{"formula": "orthorhombic LiAgPuO4", "sg": "Imma, No. 74", "xc": "r2SCAN", "mean atomic volume [Å³/atom]": 13.6}
{"formula": "rhombohedral Rb6TeO6", "sg": "R-3, No. 148", "xc": "r2SCAN", "mean atomic volume [Å³/atom]": 20.6}
{"formula": "triclinic C11H10N4O3S2", "sg": "P-1, No. 2", "xc": "r2SCAN+rVV10", "mean atomic volume [Å³/atom]": 10.3}
{"formula": "rhombohedral BaCeO3", "sg": "R-3c", "experiment": "volume 17.32 Å³/atom (diffraction)", "xc": "r2SCAN", "mean atomic volume [Å³/atom]": 17.2}